Simulation summary

With EAM (force field), we obtain for fcc Nb an energy relative to the body-centred cubic (bcc) structure of 187.0 meV atom⁻¹.
With DFT (PBEsol), we obtain for TiSiC2 [P63mc] (-1.5% biaxial strain in the (0001) plane) a conduction-band effective mass of 0.34 mₑ.
Calculations on O8PbSiZr2 [I-4m2] (uniaxial [001] strain of +2.4%, laterally clamped) with DFT (PBE) yield a calculated band gap of 1.97 eV.
With DFT (PBEsol), we obtain for HfMoO5 [Pm] a calculated Eg^dir of 0.945 eV.
Calculations on CrCuGaW [P4mm] (at a pressure of 12 GPa) with DFT-LDA yield an electronic density of states near the Fermi level (within about 0.4 eV) of 0.703 states/eV per atom and a largest local spin magnetic moment μ_spin of 1.314 μB.
With r2SCAN meta-GGA, we obtain for Mo5N8W3 [C2/m] ([001] axis strained uniaxially by -1%) (remark: doubtful: the cell may not be fully relaxed) a mean transverse normal strain of 0.180 %.
Calculations on anti-K2NiF4-type Ca4OP2 ((110) biaxial strain, ε = +0.75%) with HSE06@PBE yield a calculated band gap of 2.18 eV.
Calculations on Ce3O8Zr [C2/m] ((100) biaxial strain, ε = -1.5%) with DFT (PBEsol) yield an E(ε) − E(0) of 4.831 meV atom⁻¹ and a direction-averaged in-plane stress σip (positive for tension) of -4.194 GPa.
Calculations on kesterite-type Cu2MgS4Sn ([001] axis strained uniaxially by +1.5%) with HSEsol yield a calculated band gap of 1.41 eV. Experiment gives Cu2MgS4Sn (I-4) a band gap of 1.55 eV (film, optical absorption).
With SCAN, we obtain for a sheet of GeBi2Te4 (+1% uniaxial strain along a shortest lattice vector) a harmonic average of the effective mass of holes over crystal directions of 0.487 mₑ.
With DFT-LDA, we obtain for BaCaCl2F2 [P4mm] a static k value of 10.8.
Calculations on Si5Sn [P3m1] with DFT (PBE) yield a cell volume per atom of 22.8 Å³/atom.